DFT results

BeCdSeTe (space group Pmm2) by r2SCAN+D3(BJ)-ATM → static relative permittivity 10.0
β-copper aluminum oxide by PBEsol (remark: doubtful) → static relative permittivity 10.0 [measured: CuAlO2 (R-3m): static permittivity = 9.3 (single crystal, in the basal plane, infrared reflectance and fringe fit)]
SnHfO4 (space group C2/c), +1.5% biaxial strain in (100), no Poisson relaxation by PBEsol → static relative permittivity 23.7
Mg2CdTeO6 (space group R3) by PBEsol → static relative permittivity 11.2